Ni5Al4Sn2 (No. 164) was studied in r²SCAN, where its calculated density equals 6.99 g/cm3, its cohesive energy of the solid equals 4.45 eV per atom and its total density of states (TDOS) at EF equals 0.316 per eV per atom.

Within DD-RSH-CAM with spin-orbit coupling, Ag3PSe4 (Pmn21) is found to have a calculated DD-RSH-CAM minimum direct gap minus fundamental gap of 0.11 eV.

Within r²SCAN, Nb4CrSb4 (No. 87) is found to have a heat of formation of -0.20 eV per atom.

Within r²SCAN, Tl4Ru6O19 (R3) is found to have a magnetic moment per atom of 0.01 μB/atom.

NiGe(OH)6 (No. 2) was studied in r²SCAN+U, where its K0 equals 92 GPa.

Within r²SCAN+U, MnGa2O4(112) (No. 91) is found to have a surface energy of 1.38 J m-2.

Within HSE06, beta-Zr2N2S is found to have a calculated direct gap Eg^dir of 2.61 eV, a bandgap calculated with spin–orbit coupling (SOC) of 1.42 eV, a calculated density of 5.59 g/cm3 and a formation energy with respect to competing phases of -177 meV per atom. Experimentally, Zr2N2S (P63/mmc) has an optical gap of 2.9 eV (film, nanostructure, 99 nm, ellipsometry).

Within r²SCAN, ordered Ga1.5Al0.5O3 (No. 148) is found to have a calculated density of 5.90 g/cm3, a formation energy with respect to competing phases of 21 meV per atom and a cohesive energy of the solid of 5.29 eV per atom.

Within HSE06, ordered Mg0.5Cd0.5S (No. 33) is found to have a cell volume per atom of 24.0 Å3/atom.

Within r²SCAN+rVV10, Na3VSe4 (No. 122) is found to have a cell volume per atom of 24.7 Å3/atom.

Within r²SCAN, WNiB(001) (No. 12) (without spin polarization) is found to have an E_vac − EF of 4.68 eV.

Pt3SbP5 (No. 143) was studied in HSE06, where its magnetic moment per atom equals 0.00 μB/atom.

Within r²SCAN, CsSmMgSe3 (No. 63) (remark: 4f moments left out) is found to have a magnetic moment per atom of 0.00 μB/atom.

NaTh2Ga2Ge2N2 (No. 164) was studied in r²SCAN, where its heat of formation equals -0.94 eV per atom.

B2 AuZn(211) (No. 221) was studied in r²SCAN, where its surface energy equals 0.93 J m-2.

Bi2MnS4 (C2/m) was studied in HSE06, where its calculated Eg equals 1.82 eV.

Zr on Nb's site in Cu15TaNb4S20 (P-4) was studied in the study of a defect (r²SCAN, against HSE06's band edges, with one trapped carrier's self-interaction removed), where its defect formation energy for a midgap Fermi level, minimized over the allowed atomic chemical potentials equals 0.70 eV.

SnTeO4F2 (No. 113) (without spin polarization) was studied in r²SCAN+rVV10, where its heat of formation equals -1.71 eV per atom.

LiCu4Mg5(SO4)5F5 (No. 2) was studied in r²SCAN, where its calculated Eg equals 2.68 eV.

Within r²SCAN, NbW3Mo2 (Imma) is found to have a cell volume per atom of 16.1 Å3/atom.

Ru4AlGe3 (No. 47) was studied in r²SCAN, where its cell volume per atom equals 13.5 Å3/atom.

ordered Cs1.5K1.5Ba2TaO6 (No. 22) was studied in r²SCAN+rVV10, where its heat of formation equals -2.57 eV per atom.

Within r²SCAN+rVV10, Zn7BeSe8 (F-43m) is found to have a magnetic moment per atom of 0.00 μB/atom.

Within a calculation of Ce³⁺'s light (r²SCAN+U ΔSCF and a learned potential's force constants), Sr2LaAlO5 (No. 46) is found to have a width of each of the two Ce³⁺ emission bands at 300 K of 291 meV.

Within r²SCAN, Fe3AlSi2(103) (No. 123) (without spin polarization) is found to have a surface energy of 2.45 J m-2.

Sc2NiAl4Ge2(116) (No. 139) (without spin polarization) was studied in r²SCAN, where its surface energy equals 1.22 J m-2.

Within r²SCAN, TaW2Pd (No. 129) is found to have a mean linear thermal expansion coefficient at 300 K within the full quasi-harmonic approximation (r2SCAN) of 5.9 10⁻⁶/K, a fraction of the positive contribution to thermal expansion canceled by modes with negative Grüneisen parameters at 300 K (r2SCAN) of 0.00 %, a lowest linear thermal expansion coefficient in any direction at 300 K (r2SCAN) of 4.3 10⁻⁶/K and a highest linear thermal expansivity over all directions at 300 K from r2SCAN of 8.6 10⁻⁶/K.

Within r²SCAN+rVV10, Ba3GeO (No. 137) is found to have a calculated density of 5.46 g/cm3 and a cohesive energy of the solid of 4.27 eV per atom.

Ca4Sb6O13 (Amm2) was studied in HSE06, where its heat of formation equals -1.93 eV per atom.

Within HSE06, Ge5Si67As6 (No. 8) is found to have a magnetic moment per atom of 0.00 μB/atom.

LiMgMn2Te4(001) (No. 82) was studied in r²SCAN, where its surface energy equals 0.26 J m-2.

Within r²SCAN, Ac3SnS2(011) (No. 51) is found to have a surface energy of 0.70 J m-2.